DFT results

When WMoF6 (P4/mmm) is calculated with r²SCANh, the maximum atomic magnetic moment μ_max is 1.69 μ_B, the magnetization is 0.00 T and the magnetic energy difference ΔE = E_other − EFM (lowest-energy other order) is -168 meV per magnetic atom.

We ran r²SCAN+rVV10 on CsKCd2Cl6 (Fm-3m) and found that its ρ is 3.62 g cm⁻³, its E_hull (compound itself excluded from the hull) is 34 meV per atom and its E_coh per atom is 3.03 eV per atom.

When cubic Fe₂Co₃Cd₃O₁₂ (Ia3̄d, No. 230) is calculated with r²SCAN+U, the elastic shear modulus is 48 GPa and the E is 130 GPa.

When NaTl2MoF6 (Fm-3m) is calculated with r²SCAN+U, the formation energy is -2.56 eV per atom.

We ran spin-polarised G₀W₀@HSE06 on rhombohedral VFeO₃ (R3̄, No. 148) (start: HSE06) and found that its onset of empty d states above EC in HSE06-based G0W0 is 0.00 eV.

When tetragonal CaRb₂H₄ (I4/mmm, No. 139) is calculated with DFT-HSE06, the calculated minimum direct energy gap is 4.43 eV.

We ran DFT-r2SCAN on rhombohedral AlGaLa₂O₆ (R3̄, No. 148) and found that its net spin moment is 0.00 μ_B/atom.

We ran DFT-PBE on orthorhombic Mo₅Ta₃B₇ (Pmm2, No. 25) and found that its ρ is 10.75 g cm⁻³, its E_hull (compound itself excluded from the hull) is 54 meV per atom, its E_coh per atom is 7.21 eV per atom and its density of states at the Fermi energy is 0.33 per eV per atom.

When LuPa2Sc2Pt5 (Cmcm) is calculated with DFT-r2SCAN, the net spin moment is 0.00 μ_B/atom.

We ran r²SCAN+rVV10 on CaTi(BO3)2 (R-3) and found that its formation energy is -3.09 eV per atom.

When hexagonal CrBa₃S₅ (P6₃/mcm, No. 193) is calculated with r²SCAN+rVV10, the ρ is 4.71 g cm⁻³, the E_hull (compound itself excluded from the hull) is 48 meV per atom, the E_coh per atom is 4.77 eV per atom and the density of states at the Fermi energy is 0.06 per eV per atom.

When Co2MoCl7 (Cmcm) is calculated with DFT-PBE, the maximum atomic magnetic moment μ_max is 2.23 μ_B and the magnetization is 0.00 T.

We ran DFT-r2SCAN on monoclinic Mn₃Li₂Cl₂F₈ (Cm, No. 8) and found that its V/N is 14.4 Å³ per atom.

When orthorhombic TiPO₃F₃ (Pca2₁, No. 29) is calculated with r²SCAN+rVV10, the V/N is 14.4 Å³ per atom.

We ran DFT-r2SCAN on Ni6InSn (P-6m2) and found that its formation energy is -0.09 eV per atom.

We ran DFT-r2SCAN on SrRu3B2 (P6/mmm) and found that its net spin moment is 0.27 μ_B/atom.

When trigonal Sb₂O₃ (antimony trioxide) (P3̄m1, No. 164) is calculated with DFT-PBE, the V/N is 25.3 Å³ per atom. In the lab, Sb2O3 (Fd-3m) shows a volume of 17.10 Å³/atom (diffraction).

We ran r²SCAN+rVV10 on orthorhombic FeCl₂F (Immm, No. 71) and found that its net spin moment is 0.00 μ_B/atom.

When monoclinic NbEuBa₂O₆ (C2/m, No. 12) is calculated with DFT-r2SCAN, the V/N is 15.5 Å³ per atom.

We ran DFT-PBE on tetragonal RuFeKO₄ (I4̄, No. 82) and found that its maximum atomic magnetic moment μ_max is 2.89 μ_B, its magnetization is 0.09 T and its absolute value of the spin polarization at EF is 32 %.

When MgRuGe (P4/nmm) is calculated with DFT-r2SCAN, the V/N is 17.2 Å³ per atom.

We ran r²SCANh on monoclinic TiLaN₂F (Cc, No. 9) and found that its formation energy is -2.44 eV per atom.

When orthorhombic NaRbO (Pnma, No. 62) is calculated with r²SCAN+rVV10, the formation energy is -1.23 eV per atom.

When La4Cu3MoO12 (R3m) is calculated with DFT-r2SCAN, the calculated band gap is 0.94 eV.